Simulation summary

Task: estimate the r2SCAN+rVV10 result for thorium digermanide in P6/mmm, #191.
Answer: heat of formation -0.6 eV/atom

Q: What does HSE (32% exact exchange) give for Sn in Al31Ga14In3N48 at +2% strain?
A: The mixing energy with respect to the strain-free binaries is 48 meV per cation.

Q: What does r2SCAN+rVV10 give for ThGeSi(112) in I-4m2, #119?
A: The surface energy γ is 1.0 J/m^2.

Task: estimate the VASP (PBEsol) result for H in Cu with 2000 ppm Sc at 300 °C.
Answer: migration barrier height 0.410 eV, binding energy of the trapping center 0.0670 eV, log10 of the apparent Sieverts' law constant in mol/(m³ Pa^0.5) -2.90 and log10 of the permeability in mol m⁻¹ s⁻¹ Pa^(−1/2) -12.79

Task: estimate the DFT-PBE result for Cu grown on Pd(100) at 300 K with a deposition rate of 0.02 ML/s.
Answer: total barrier for downward step crossing 0.503 eV

Task: estimate the DFT code (r2SCAN) result for arsenic-doped ZnTe with a dopant concentration of 10^17 cm⁻³, grown at 1000 °C and anion share 0.66.
Answer: log₁₀ of the valence-band hole concentration in cm⁻³ 18.87, thermal ionisation energy of the acceptor 0.0447 eV, base-10 logarithm of the equilibrium solubility in cm⁻³ 20.04 and dopant supersaturation -1.04 eV

Task: estimate the DFT-r2SCAN result for RaRh2 in P4332, #212.
Answer: decomposition energy ΔE_d (compound minus competing phases) -28 meV atom⁻¹ and total density of states (TDOS) at E_F 0.78 per eV per atom

Q: What does HSE (25% exact exchange in Si, 33% in Ge) give for gallium-doped germanium with a dopant concentration of 10^19.91 cm⁻³, grown at 760 °C under a hydrogen partial pressure of 10^−1 bar and subsequently annealed at 300 °C?
A: The thermal ionisation energy of the acceptor is 0.00983 eV.

Task: estimate the DFT code (r2SCAN) result for a crystal of ZnTe with lithium doping of 10^18.3 per cm³, thermally annealed at 450 °C following 1000 °C growth at anion share 0.55 under hydrogen at 10^0 bar.
Answer: log₁₀ of the valence-band hole concentration in cm⁻³ 18.77, log10 of the compensating charge density in cm⁻³ 15.38, base-10 logarithm of the equilibrium solubility in cm⁻³ 20.60 and dopant supersaturation -0.773 eV

Task: estimate the evGW0 result for lithium scandium oxide in I41/amd, #141.
Answer: calculated E_gap 7.2 eV

Task: estimate the DFT (LDA) result for ThOsIrAsP in P4/nmm, #129.
Answer: net spin moment 0.0 μ_B/atom

Task: estimate the VASP (PBEsol) result for a crystal of GaAs with magnesium doping of 10^15.4 per cm³, thermally annealed at 450 °C following 600 °C growth at anion share 0.5 under hydrogen at 10^−1 bar (remark: an upper limit).
Answer: log10 of the compensating charge density in cm⁻³ 12

Task: estimate the DFT code (PBEsol) result for Si: silicon with 1 F, 3 Si and 1 H added, in charge state +2, structure 6b9e10.
Answer: E − E_initial 0.59 eV

Q: What does DFT-r2SCAN give for Rb2Sn2O3 in Pmma, #51?
A: The density ρ is 4.62 g/cm3, the decomposition energy ΔE_d (compound minus competing phases) is -58 meV atom⁻¹ and the E_coh per atom is 3.93 eV/atom.

Q: What does DFT-r2SCAN give for URh2Si2 in I4/mmm, #139?
A: The atomic volume is 16 A^3/atom.
As measured, it has a volume of 16.10 Å³/atom (diffraction).

Q: What does DFT-r2SCAN give for Ca2Pd2Cd in Immm?
A: The net spin moment is 0.0 μ_B/atom.